First-principles data

1. CoFe (space group P-3m1, No. 164), -1% biaxial strain in the (10-10) plane: GGA-PBEsol (remark: doubtful) density of states within about 0.4 eV of the Fermi level 1.333 states/eV per atom, largest spin moment on one atom 1.375 μB, energy relative to the unstrained cell 3.382 meV/atom, mean in-plane stress, positive in tension -4.884 GPa; vs experimental value: unstrained Fe0.5Co0.5 (B2, Pm-3m): ordered moment 3 μB (for Fe, ordered alloy, approximate value, polarised neutron diffraction)
2. lanthanum copper oxysulfide (space group P4/nmm, No. 129), +1.5% biaxial strain in the (110) plane, other dimensions held: GGA-PBE mean distance to the nearest neighbour 2.408 Å, shortest distance from Cu to its first shell of neighbours 2.439 Å, longest distance from Cu to its first shell of neighbours 2.439 Å
3. In2GaAlO6 (space group P-6m2), +2% biaxial strain in the (11-20) plane: GGA-PBEsol electron effective mass 0.22 electron masses
4. InGaSeTe (space group R3m, No. 160), -1.5% biaxial strain in the (0001) plane: PET-OMAD-S+D3(BJ) (machine-learned potential) volume 27 Å³ per atom
5. GaAl₂P₃ (space group Cc, No. 9), +2.4% biaxial strain in the (010) plane: LDA hole mass (harmonic mean over directions) 0.278 m_e
6. MoReSe₄, atomically thin sheet: MACE-MPA-0 (machine-learned potential) formation energy -0.5 eV per atom
7. Pd2Ni2GeSi3 (space group Pm), -0.75% biaxial strain in the (010) plane: TPSS density of states within about 0.2 eV of the Fermi level 0.257 states/eV per atom
8. W3Ag (space group P2/m): EAM (force field) shear modulus (Hill average) 108.2 GPa, Young's modulus (Hill average) 283.4 GPa
9. LiLaMo₂O₈ (space group I-4, No. 82), at 4 GPa: GGA-PBEsol volume 12 Å³ per atom
10. zinc blende Sn₀.₅Ge₀.₅, -0.5% biaxial strain in the (110) plane: PET-OMat-S (machine-learned potential) volume 30 Å³ per atom
11. ordered In₀.₅Al₀.₅P (space group P-4m2, No. 115), +2% biaxial strain in the (001) plane, other dimensions held: GGA-PBEsol (remark: doubtful) mean electronic relative permittivity 9.902, long-wavelength refractive index (mean over directions) 3.147; vs experimental value: In0.5Al0.5P (alloy, F-43m): refractive index 2.9251 (film, at 1735.21 nm, spectroscopic ellipsometry at 1.735 µm)
12. KBe₂BO₃F₂ (space group R32, No. 155), at 5 GPa: HSE06@PBE computed smallest direct gap 9.287 eV; vs experimental value: KBe2BO3F2 (R32) at ambient pressure: optical gap 8.43 eV (UV absorption edge)
13. TiTaNb₄N₆ (space group P3m1, No. 156): GGA-PBE volume 11 Å³ per atom
14. TlCu₂TaS₄ (space group Ama2, No. 40), +2.4% biaxial strain in the (001) plane: HSEsol computed band gap 2.7 eV
15. Cd₃NiO₄ (space group I4mm, No. 107), on the lattice of Cd3PbO4: r²SCAN+rVV10 (remark: doubtful) density of states within about 0.2 eV of the Fermi level 0.109 states/eV per atom
16. ordered Ta₀.₄Nb₀.₆P (space group C2/m, No. 12): SevenNet-l3i5 (machine-learned potential) (remark: without LO-TO splitting) highest zone-center phonon 362 cm⁻¹
17. tungsten(VI) oxide (space group Pm-3m, No. 221), -1% uniaxial strain along [110]: GGA-PBEsol (remark: doubtful) lowest optical phonon at the zone centre (negative if imaginary) -306.5 cm⁻¹
18. Ag2FBr (space group Amm2), at 8 GPa: GGA-PBEsol volume 16 Å³ per atom
19. HfZrGe₂O₈ (space group P422, No. 89), +1.2% biaxial strain in the (001) plane: GGA-PBEsol computed band gap 3.6 eV
20. Zr₃VN (space group Cmcm, No. 63): PET-OMat-S (machine-learned potential) bulk modulus 121 GPa
21. chalcopyrite silver indium sulfide (space group I-42d, No. 122), -1% biaxial strain in the (110) plane: GGA-PBEsol (remark: doubtful: the gap is so narrow that the bands may be inverted) electron effective mass 0.06 electron masses
22. Ti₄In₂CN (space group P-3m1, No. 164): GGA-PBE (remark: doubtful: it includes the strain energy of another functional's geometry) formation energy -0.9 eV per atom
23. platinum disulfide, atomically thin sheet, +4% biaxial strain in its plane: GGA-PBEsol hole mass (harmonic mean over directions) 0.759 m_e, energy relative to the unstrained cell 37.44 meV/atom, mean in-plane stress, positive in tension 4.027 N/m
24. PbSiGe₂ (space group P3m1, No. 156), at 4.5 GPa: GGA-PBEsol density of states at the Fermi level 0.225 states/eV per atom, mean Fermi velocity 5.005 10⁵ m/s
25. Au₂CuSn₃ (space group Cm, No. 8): GGA-PBEsol (remark: doubtful) density of states within about 0.4 eV of the Fermi level 0.375 states/eV per atom
26. IrRuNiAl₃ (space group P3m1, No. 156): MACE-MPA-0 (machine-learned potential) formation energy -0.8 eV per atom
27. La₃LuO₆ (space group Pm, No. 6), +1.8% shear strain between [001] and [010]: GGA-PBE (remark: doubtful) electron effective mass 2.62 electron masses
28. beta-Zr₂N₂S: PET-OMAD-S (machine-learned potential) volume 14 Å³ per atom; vs experimental value: volume 14.47 Å³/atom (diffraction)
29. ordered Ge₀.₅Si₀.₅O₂ (space group P-6m2, No. 187), at 4 GPa: r²SCAN computed smallest direct gap 5.293 eV
30. Co₄InBi (space group P-6m2, No. 187): GGA-PBEsol density of states within about 0.2 eV of the Fermi level 1.730 states/eV per atom, spin polarisation near the Fermi level -61.96 %, largest spin moment on one atom 1.307 μB
31. Co2InSb (space group P21), +0.75% uniaxial strain along [001]: PET-MAD-S 1.6 (machine-learned potential) energy relative to the unstrained cell 0.271 meV/atom, uniaxial stress, positive in tension 0.756 GPa
32. zinc blende Si₀.₅Ge₀.₅: GGA-PBEsol (remark: without LO-TO splitting) highest zone-center phonon 399 cm⁻¹; vs experimental value: Si0.5Ge0.5 (diamond-type random alloy, Fd-3m): highest zone-centre phonon 490 cm⁻¹ (film, 300 K, Raman scattering)